formula  space group  system  theory  volume [A^3/atom]  experiment
alpha-SnSe  Pnma  +0.75% uniaxial strain along [010]  rev-vdW-DF2  27  unstrained SnSe (Fm-3m): volume 27.27 Å³/atom (diffraction)
MnTa2O6  P42/mnm  -  PBE+U  12  MnTa2O6 (Pbcn): volume 11.71 Å³/atom (diffraction)
ordered Ta<sub>0.25</sub>Nb<sub>0.75</sub>O<sub>2</sub>  C2/m  at 10 GPa  MACE-MPA-0 (machine-learned potential)  12  -
SnZnO2  Pm  at 4 GPa  PET-OMat-S+D3(BJ) (machine-learned potential)  14  -
AgAl  Cmmm  -  DFT (r2SCAN)  17  AgAl (R-3m): volume 17.18 Å³/atom (diffraction)
FeCo<sub>3</sub>Pt<sub>2</sub>  P3m1  -  PET-OMat-S (machine-learned potential)  13  -
Nb<sub>3</sub>WO<sub>8</sub>  P2/m  -3% strain applied along the [010] axis  PET-MAD-S 1.6 (machine-learned potential)  11  -
rock-salt LaS  Fm-3m  -  DFT-PBEsol  24  volume 24.24 Å³/atom (diffraction)
ordered Zr<sub>0.5</sub>Ti<sub>0.5</sub>Si  Cmmm  -  DFT-PBEsol  16  -
InGaAsSb  P3m1  -  DFT (LDA)  28  -
cubic zirconia  Fm-3m  at 16 GPa  rigid-ion Morse (force field)  11  ZrO2 (Fm-3m) at ambient pressure: volume 10.99 Å³/atom (diffraction)
ScIn<sub>3</sub>B<sub>3</sub>  R3m  ε<sub>biax</sub> = +1.5% in the (0001) plane  DFT-PBEsol  21  -
perovskite-type YRh<sub>3</sub>B  Pm-3m  -  PET-OMat-S (machine-learned potential)  15  volume 14.44 Å³/atom (diffraction)
Sr<sub>2</sub>TiSnO<sub>6</sub>  I4/m  ε<sub>biax</sub> = -2.4% in the (001) plane  MACE-MPA-0 (machine-learned potential)  13  -
ordered Rb<sub>0.5</sub>Li<sub>0.5</sub>SrCl<sub>3</sub>  P4/mmm  at 3 GPa  DFT-PBE  33  -
ordered Ba<sub>0.5</sub>Ca<sub>0.5</sub>CdO<sub>2</sub>  P4/mmm  -  DFT-PBE  17  -
LiPt2CuO6  R32  -  DFT-PBE  11  -
HfTa<sub>3</sub>  Cmmm  -  CHGNet 0.3.0 (machine-learned potential)  19  -
B2 ScCu  Pm-3m  -  DFT-PBEsol  17  volume 17.26 Å³/atom (diffraction)
CoNbO<sub>4</sub>  Cmmm  at 10 GPa  CHGNet 0.3.0 (machine-learned potential)  10  CoNbO4 (C2/m) at ambient pressure: volume 11.76 Å³/atom (diffraction)
gallium arsenide (GaAs)  P6<sub>3</sub>/mmc  -  DFT-PBE  20  GaAs (F-43m): volume 22.59 Å³/atom (diffraction)
ordered Ge<sub>0.75</sub>Sn<sub>0.25</sub>  Fm-3m  -  PET-MAD-S 1.6 (machine-learned potential)  21  -
HgZnSe2  R3m  -  PET-OMAD-S (machine-learned potential)  25  -
ordered Hf<sub>0.25</sub>Zr<sub>0.375</sub>Ti<sub>0.375</sub>Si  Pmm2  -  DFT-PBEsol  16  -
Zn<sub>3</sub>TlPAs<sub>2</sub>  P-6m2  ε<sub>biax</sub> = +1% in the (0001) plane  DFT-PBEsol  21  -
TaW<sub>2</sub>Co<sub>2</sub>  I4/mmm  -  DFT (LDA)  14  -
Ta<sub>5</sub>HfC<sub>3</sub>Si<sub>3</sub>  Cm  ε<sub>biax</sub> = -3% in the (001) plane  PET-MAD-S 1.6 (machine-learned potential)  14  -
ordered GeS<sub>0.125</sub>Se<sub>0.375</sub>Te<sub>0.5</sub>  Pm  +0.8% strain applied along the [010] axis  rev-vdW-DF2  26  -
BaPbSn2O6  Pmm2  -  TPSS  14  -
Cu<sub>3</sub>NbSe<sub>2</sub>S<sub>2</sub>  Cmm2  ε<sub>biax</sub> = +1% in the (001) plane  DFT (r2SCAN)  22  -
Sn2Te3Se  R-3m  -  DFT (r2SCAN)  32  -
Li<sub>6</sub>NCl<sub>3</sub>  I4/m  -  DFT (r2SCAN)  15  -